DFT results

Calculations on Ge-site Re (Re_Ge) in A15 V₃Ge (sublattice concentration 1/8) with r²SCAN yield a unit cell dimension a of 4.738 Å, a doped-site bond distance d_avg, averaged over the 12 nearest neighbours of 2.653 Å and a relative variation of the volume per atom of 0.162 %.
With PBEsol, we obtain for a (11-20) surface slab of rubidium chromium vanadium chloride (RbCrVCl₆) (with a thickness of about 9 Å) a unit cell dimension a of 7.357 Å, a b of 10.73 Å, a mean nearest-neighbor separation of 2.413 Å and a z_max − z_min of the atomic positions of 8.835 Å.
With PBEsol, we obtain for Ni substituting for Fe in VFeIrRh [I-4m2] (1 in 8) (remark: doubtful) a unit cell dimension a of 3.787 Å, a cell parameter along the c axis of 7.155 Å, a doped-site bond distance d_avg, averaged over the 12 nearest neighbours of 2.630 Å and a relative variation of the volume per atom of -0.267 %.
Calculations on Cd-site Hg (HgCd) in RuCd₂C₆N₆ [No. 162] (sublattice concentration 1/6) with HSE06 yield a unit cell dimension a of 6.417 Å, a cell parameter along the c axis of 6.588 Å, a doped-site bond distance d_avg, averaged over the 6 nearest neighbours of 2.417 Å and a relative variation of the volume per atom of 0.454 %.
Calculations on Si-site As (AsSi) (site 3 of 5) in ordered Sn₀.₅Ge₀.₁₈₇₅Si₀.₃₁₂₅ [No. 6] (sublattice concentration 1/10) with r²SCAN yield a unit cell dimension a of 8.635 Å, a b of 4.281 Å, a cell parameter along the c axis of 12.78 Å, a doped-site bond distance d_avg, averaged over the 4 nearest neighbours of 2.599 Å and a relative variation of the volume per atom of 0.988 %.
With r²SCAN, we obtain for KBa2O6I [R-3] a unit cell dimension a of 6.212 Å and a cell parameter along the c axis of 14.61 Å.
Calculations on Y₆AsN₂S₂ [No. 12] with r²SCAN yield a unit cell dimension a of 6.424 Å, a b of 11.30 Å and a cell parameter along the c axis of 6.554 Å.
Calculations on a Nb substitutional (NbAg) in hcp silver [No. 194] (dopant: Nb, 4.17%) with r²SCAN yield a unit cell dimension a of 2.902 Å, a cell parameter along the c axis of 4.757 Å and a doped-site bond distance d_avg, averaged over the 12 nearest neighbours of 2.898 Å.
Experimentally, CsSr2Nb3O10 (P4/mmm) has a = 3.908, c = 15.414 Å (diffraction). Calculations on CsSr2Nb3O10 [P4/mmm] with r²SCAN yield a unit cell dimension a of 3.944 Å and a cell parameter along the c axis of 15.41 Å.
Calculations on ordered In₀.₇₅Al₀.₂₅P₀.₅Sb₀.₅ [No. 38] with r²SCAN yield a unit cell dimension a of 4.346 Å, a b of 8.618 Å and a cell parameter along the c axis of 12.27 Å.
Calculations on In substituting for Sn (site 2 of 6) in Sn3Ge4 [P1] (1 in 12) with r²SCAN yield a unit cell dimension a of 4.216 Å, a b of 9.720 Å, a cell parameter along the c axis of 10.52 Å, a doped-site bond distance d_avg, averaged over the 4 nearest neighbours of 2.728 Å and a relative variation of the volume per atom of -0.304 %.
Calculations on Ca-site Mg (MgCa) (7-fold site) in calcium iridium oxide (Ca₅Ir₃O₁₂) [No. 189] (sublattice concentration 1/10) with r²SCAN yield a unit cell dimension a of 9.327 Å, a cell parameter along the c axis of 3.183 Å, a doped-site bond distance d_avg, averaged over the 7 nearest neighbours of 2.263 Å and a relative variation of the volume per atom of -1.488 %.
With r²SCAN, we obtain for Sr-site Lu (LuSr) in tausonite (strontium titanate) (sublattice concentration 1/8) a unit cell dimension a of 3.898 Å, a doped-site bond distance d_avg, averaged over the 12 nearest neighbours of 2.669 Å and a relative variation of the volume per atom of -0.720 %.
Calculations on Zr substituting for Co in MnCo2Al [Fm-3m] (1 in 16) with r²SCAN yield a unit cell dimension a of 5.765 Å, a doped-site bond distance d_avg, averaged over the 8 nearest neighbours of 2.672 Å and a relative variation of the volume per atom of 5.603 %.
With r²SCAN, we obtain for Mg-site Al (AlMg) in magnesium iridium phosphide (MgIrP) [No. 62] (sublattice concentration 1/8) a unit cell dimension a of 6.364 Å, a b of 3.800 Å, a cell parameter along the c axis of 7.331 Å, a doped-site bond distance d_avg, averaged over the 13 nearest neighbours of 2.865 Å and a relative variation of the volume per atom of -0.209 %.
With r²SCAN, we obtain for Mg-site Re (ReMg) in NiAs-type magnesium telluride (sublattice concentration 1/18) a unit cell dimension a of 4.204 Å, a cell parameter along the c axis of 6.757 Å, a doped-site bond distance d_avg, averaged over the 6 nearest neighbours of 2.841 Å and a relative variation of the volume per atom of -1.529 %.